HSE06 predicts that Zn2Si2P3Sb [C2] has a calculated band gap of 1.58 eV.
PBEsol predicts that Hf3C2 [P4/mbm, no. 127] (keeping the Hf3B2 lattice) has a calculated band gap of 0.00 eV.
LDA gives VW3O8 [Pmmm, no. 47] a calculated band gap of 0.00 eV.
DD-RSH-CAM gives epsilon-Bi2O3 [Pccn, no. 56] a calculated band gap of 3.79 eV. When Bi2O3 (phase not stated) is measured, the band gap is 2.8 eV (n-type electrode).
B1WC gives InGaAl2BAs5 [Cm, no. 8] a calculated band gap of 1.34 eV.
vdW-DF gives Ca8Pd6CuAg [Fmm2, no. 42] (ε_biax = -3% in the (100) plane) a calculated band gap of 0.00 eV.
PBEsol predicts that HfB12 [Fm-3m, no. 225] has a calculated band gap of 0.00 eV.
PBEsol predicts that MgY5Mn3Ni3 [Imm2, no. 44] (keeping the MgSc5Mn3Ni3 lattice) has a calculated band gap of 0.00 eV.
PBEsol predicts that LaMoAl4 [Pmma, no. 51] has a calculated band gap of 0.00 eV.
HSE06 gives CdNb2O6 [C2/m, no. 12] (ε_biax = -2.4% in the (001) plane) a calculated band gap of 4.88 eV.
r2SCAN+D3(BJ) gives Zr3AlN [Cmcm, no. 63] a calculated band gap of 0.00 eV.
PBEsol predicts that β-SnS [Cmcm] has a calculated band gap of 0.00 eV. Measurements on SnS (orthorhombic distorted rocksalt) find a band gap of 1.1 eV.
AK13 predicts that Sn3Zr2SSe9 [P3m1, no. 156] (+3% [11-20] uniaxial strain) has a calculated band gap of 0.88 eV.
HSE06 gives Mo5Cu3Ni2 [Cm] (at 10 GPa) a calculated band gap of 0.00 eV.
HSE06 gives Sn2Ge3Se5 [Immm] (+1.5% biaxial strain in the (001) plane) a calculated band gap of 0.00 eV. As measured, Sn0.40Ge0.60Se (Pnma) has a band gap of 1.05 eV (nanostructure, diffuse reflectance).
r2SCAN-L predicts that In7Sn2 [P-31m, no. 162] has a calculated band gap of 0.00 eV.